First-principles data

[PW91] Cs₂PtCl₃I₃ (space group R3m): calculated smallest direct gap = 1.218 eV
[HSE06@PBE] CdGa₂GeN₄ (space group I-4), (001)-plane biaxial strain: +0.75%: calculated smallest direct gap = 2.042 eV
[r2SCAN] MgCd₃S₂Se₂ (space group Amm2), (010)-plane biaxial strain: -2.4%: calculated smallest direct gap = 1.653 eV
[HSE06] Sc₃BiO₆ (space group R3): calculated smallest direct gap = 4.181 eV
[PBEsol] Pb₆S₅Se (space group C2/m), at 2 GPa (remark: doubtful: the gap is so narrow that the bands may be crossed or inverted): calculated smallest direct gap = 0.060 eV
[MS2] Si₃Ge₅ (space group Cm): calculated smallest direct gap = 0.586 eV
[PW91] AgZn3SbO6 (space group R-3c): calculated smallest direct gap = 0.535 eV
[HSE06] YScO3 (space group P63/mmc): calculated smallest direct gap = 4.894 eV
[GW (G₀W₀@PBE)] Ga₃AlN₄ (space group P-43m): calculated smallest direct gap = 3.862 eV; vs expt.: Ga3AlN4 (alloy, P63mc): band gap 3.95 eV (film, 106 nm, 300 K, spectroscopic ellipsometry)
[PBE+D3(BJ)] high quartz (silica): calculated smallest direct gap = 5.940 eV; vs expt.: SiO2 (P42/mnm): optical gap 8.75 eV (single crystal, 290 K, optical absorption threshold)
[HSE06@PBE] MgZn₃O₄ (space group Amm2), +1.5% uniaxial deformation along [001]: calculated smallest direct gap = 2.965 eV; vs expt.: MgZn3O4 (alloy, P63mc): band gap 3.83 eV (film, optical absorption)
[r2SCAN] trirutile magnesium tantalate: calculated smallest direct gap = 3.294 eV; vs expt.: band gap 4.28 eV (absorption edge in optical transmission)
[HSE06@PBE] Ba3ICl5, sheet: calculated smallest direct gap = 5.974 eV
[HSE06@PBE] HgZn₃S₄ (space group P3m1), (0001)-plane biaxial strain: +1.5%: calculated smallest direct gap = 1.740 eV
[PBE] Zn₂SSe (space group P-4m2): calculated smallest direct gap = 1.475 eV
[LDA] B3 zinc oxide: calculated smallest direct gap = 0.707 eV; vs expt.: band gap 3.27 eV (zinc blende)
[PBE] NaCl-type calcium selenide: calculated smallest direct gap = 2.995 eV; vs expt.: smallest direct gap 4.9 eV (NaCl structure, 2 K, at X)
[LDA] SnGe₃Se₄ (space group Pm): calculated smallest direct gap = 0.760 eV
[B3LYP] Ag₂Cu₂OS (space group Cmm2), -2% uniaxial deformation along [100]: calculated smallest direct gap = 2.192 eV
[PBEsol] La₂ScInO₆ (space group Fm-3m): calculated smallest direct gap = 2.889 eV
[GFN1-xTB (tight binding)] 33R-silicon carbide, -3% uniaxial deformation along [1-100]: calculated smallest direct gap = 2.982 eV; vs expt.: unstrained SiC (3C, F-43m): smallest direct gap 6.0 eV (298 K)
[PBEsol] Hf2S3Se, sheet: calculated smallest direct gap = 0.818 eV
[PBE+D2] SiPH6F, sheet: calculated smallest direct gap = 5.200 eV
[HSE06@PBE] GeSiO₄ (space group P2₁), +1.5% biaxial strain in (001), no Poisson relaxation: calculated smallest direct gap = 5.877 eV